Computed values

## Cd5Se2Te4Zn (space group P3m1, No. 156)
PET-OMat-S (machine-learned potential) results
average volume per atom: 33 Å³/atom

## Mo2SSe7Sn2 (space group P3m1, No. 156)
r2SCAN results
D(E) averaged from about 0.4 eV below to about 0.4 eV above EF: 0.216 states/eV per atom

## orthorhombic CdP2
r2SCAN results
relative permittivity εr (electronic contribution, averaged over directions): 8.754
zero-frequency electronic refractive index (directional average): 2.959
lab value: CdP2 (P43212): refractive index 3.281 (single crystal, at 632.8 nm, along c, 293 K); CdP2 (tetragonal): electronic permittivity 8.1 (single crystal, in the basal plane, 300 K, infrared reflectivity oscillator fit)

## CaHfPt2Ti (space group I-4m2, No. 119)
PET-OMAD-S (machine-learned potential) results
lowest zone-center optical phonon frequency (negative if imaginary): 94.83 cm⁻¹

## Na2NbO4Tl (space group I-42m, No. 121), under biaxial strain of -2% in the (001) plane
MACE-MPA-0 (machine-learned potential) results
remark: doubtful: it relaxed to a cell whose proportions differ from the given one's by over 8%
strain energy per atom: 0.592 meV/atom
half-trace of the in-plane stress tensor (compression negative): -0.378 GPa

## CaCo2Zr2 (space group I4/mmm, No. 139)
r2SCAN+rVV10 results
average volume per atom: 20 Å³/atom

## CoGa2Se4 (space group I-42m), on the lattice of MnGa2Se4
PET-OMat-S (machine-learned potential) results
highest Γ-point phonon frequency of the simulation cell: 253.9 cm⁻¹

## F6InSb (space group R-3, No. 148)
PET-MAD-S 1.6+D3(BJ) (machine-learned potential) results
Hill shear modulus: 17.14 GPa
Young's modulus (Voigt–Reuss–Hill average): 40.75 GPa
elastic stiffness c11: 35.97 GPa
elastic stiffness c12: 1.73 GPa
elastic stiffness c13: 22.50 GPa
elastic stiffness c33: 61.16 GPa

## As2La2Ni (space group I4/mmm, No. 139)
HSE06 results
lowest zone-center optical phonon frequency (negative if imaginary): 51.03 cm⁻¹

## CdO8Zn3 (space group R-3, No. 148)
HSE06+BSE results
binding energy Eb of the lowest-energy direct exciton: 0.973 eV
spectral position of the lowest-energy bright exciton: 3.303 eV
n at 589 nm including e–h interaction: 1.955

## MnP-type NiSi (space group Pnma, No. 62), -1% [001] uniaxial strain
PET-OMAD-S (machine-learned potential) results
average volume per atom: 12 Å³/atom
lab value: unstrained NiSi (Pnma): volume 12.15 Å³/atom (diffraction)

## CO2 (space group P4_2/mnm, No. 136), under 4 GPa pressure
PBEsol+D3(BJ) results
remark: without LO-TO splitting
highest Γ-point phonon frequency: 2348 cm⁻¹
lab value: CO2 (alpha-CO2 (cubic), Pa-3): highest zone-centre phonon 2344 cm⁻¹ (film, 65 K, infrared transmission spectroscopy)